Compound & Space group & experimental value & Method & Bulk modulus K [GPa] \\
\hline
strontianite (SrCO3) & Pnma & bulk modulus 58 GPa (strontianite, isothermal, pressure derivative assumed 4, DAC compression) & r2SCAN+rVV10 & 69 \\
BaHgO2 & R-3m, no. 166 & - & DFT (r2SCAN) & 52 \\
Y7SbS5 & Cmcm, no. 63 & - & DFT (PBEsol) & 92 \\
cobalt phosphoselenide & Pbca, no. 61 & - & DFT (PBEsol) & 154 \\
ZrTiC & F-43m, no. 216 & - & DFT (r2SCAN) & 134 \\
Lu2RhAl4Si2 & I4/mmm, no. 139 & - & DFT (r2SCAN) & 105 \\
SrAlSiN3 & P21 & - & r2SCAN+rVV10 & 174 \\
Mg17TlAl11 & Cm, no. 8 & - & DFT (r2SCAN) & 53 \\
GaSe2 & Fdd2 & - & DFT (r2SCAN) & 39 \\
Cu3Ag4 & I4/mmm & - & DFT (r2SCAN) & 120 \\
Hf2TiC2 & Fddd, no. 70 & - & r2SCAN+rVV10 & 180 \\
Zn3Mo2O9 & P2_1/m, no. 11 & - & r2SCAN+U & 52 \\
AgGa15Ge4Sb8Te4 & Cm, no. 8 & - & r2SCAN+rVV10 & 55 \\
Y5ThN4 & C2/m, no. 12 & - & DFT (r2SCAN) & 114 \\
LaPdGe2 & Cmcm, no. 63 & - & DFT (r2SCAN) & 97 \\
Mn3Au11 & C2/m, no. 12 & - & DFT (r2SCAN) & 142 \\
Y7ScO12 & C2/c, no. 15 & - & r2SCAN+rVV10 & 154 \\
BiICl2 & C2/m, no. 12 & - & r2SCAN+rVV10 & 13 \\
bismuth niobate & Pnna, no. 52 & - & DFT (r2SCAN) & 88 \\
Ag2HgGeSe2S2 & C2, no. 5 & - & r2SCAN+rVV10 & 41 \\
Li2SrGeTe4 & I-42m, no. 121 & - & r2SCAN+rVV10 & 30 \\
titanium dioxide-II & - & bulk modulus 206 GPa (quasi-hydrostatic compression in a laser-heated diamond anvil cell) & r2SCAN+rVV10 & 233 \\
Sr9Ca17CdO27 & R3m, no. 160 & - & DFT (r2SCAN) & 108 \\
scandium vanadate & P2/c, no. 13 & ScVO4 (zircon, I41/amd): bulk modulus 178 GPa (300 K, high-pressure powder XRD) & r2SCAN+U & 159 \\